When CoFe in P-6m2 (-1.5% biaxial strain in the (0001) plane) is calculated with r2SCAN, the volume is 11.2 Å³ per atom. Measurements on unstrained CoFe (Pm-3m) find a volume of 11.66 Å³/atom (diffraction). When YIn₂N₃ in No. 164 is calculated with PBEsol, the volume is 13.1 Å³ per atom. We ran rev-vdW-DF2 on ordered Mg₀.₅Zn₀.₅O in No. 166 (-3% biaxial strain parallel to (0001)) and found that its volume is 9.5 Å³ per atom. When TaN (tantalum(III) nitride) in No. 194 (-1.5% biaxial strain parallel to (112̄0)) is calculated with r2SCAN, the volume is 10.4 Å³ per atom. When unstrained TaN (P63/mmc) is measured, the volume is 9.89 Å³/atom (diffraction). We ran PET-OMat-S (machine-learned potential) on B₄PSb₃ in No. 38 and found that its volume is 16.6 Å³ per atom. When BiInO₃ (bismuth indate) in No. 62 is calculated with PBE+D3, the volume is 14.3 Å³ per atom. Experiment gives BiInO3 (Pnma) a volume of 13.99 Å³/atom (diffraction). We ran MACE-MPA-0 (machine-learned potential) on LaYO₃ (lanthanum yttriate) in No. 167 and found that its volume is 15.8 Å³ per atom. When zinc blende hafnium(III) nitride is calculated with optB88-vdW, the volume is 14.6 Å³ per atom. In the lab, HfN (Fm-3m) shows a volume of 11.53 Å³/atom (diffraction). When LaLuAl2O6 in R32 is calculated with SevenNet-0 (machine-learned potential), the volume is 10.6 Å³ per atom. When Ge₂Si in No. 164 is calculated with PET-OMAD-S (machine-learned potential), the volume is 21.7 Å³ per atom. When ordered Ge₀.₅Si₀.₅O₂ in No. 4 (-3.6% biaxial strain parallel to (100)) is calculated with rigid-ion Morse (force field), the volume is 16.7 Å³ per atom. We ran PBE on CoPtNi₂Si₄ in No. 11 (+0.8% biaxial strain parallel to (001)) and found that its volume is 13.0 Å³ per atom. When ZnTiCl₆ in No. 148 is calculated with PBEsol, the volume is 21.2 Å³ per atom. When Sc₂AlN₃ in No. 164 (+2% strain applied along the [11̄00] axis) is calculated with PBEsol, the volume is 10.4 Å³ per atom. We ran revTPSS on ScAlO₃ (scandium orthoaluminate) in No. 221 and found that its volume is 9.5 Å³ per atom. In the lab, ScAlO3 (Pnma) shows a volume of 9.30 Å³/atom (293 K, diffraction). When YO (yttrium(II) oxide) in No. 216 is calculated with PBE, the volume is 18.5 Å³ per atom. We ran PET-OMAD-S+D3(BJ) (machine-learned potential) on ordered CdS₀.₂₅Se₀.₅Te₀.₂₅ in No. 25 and found that its volume is 27.7 Å³ per atom. When CuHg₃ in No. 221 is calculated with MACE-MPA-0 (machine-learned potential), the volume is 20.7 Å³ per atom. We ran SCAN on LiCl (lithium chloride) in No. 186 (-0.8% biaxial strain parallel to (0001)) and found that its volume is 20.2 Å³ per atom. As measured, unstrained LiCl (Fm-3m) has a volume of 17.00 Å³/atom (diffraction). When TaVSi₄ in No. 3 is calculated with r2SCAN, the volume is 13.5 Å³ per atom. We ran PBEsol on Mo2IrCu in Pmm2 (at 6 GPa) and found that its volume is 13.7 Å³ per atom. When AgCuIn in No. 8 (+3% biaxial strain parallel to (001)) is calculated with PBEsol, the volume is 16.5 Å³ per atom. We ran LDA on SbB₂As₃ in No. 164 and found that its volume is 17.2 Å³ per atom. When hexagonal close-packed palladium is calculated with PBE, the volume is 15.6 Å³ per atom. In the lab, Pd (Fm-3m) shows a volume of 14.75 Å³/atom (diffraction).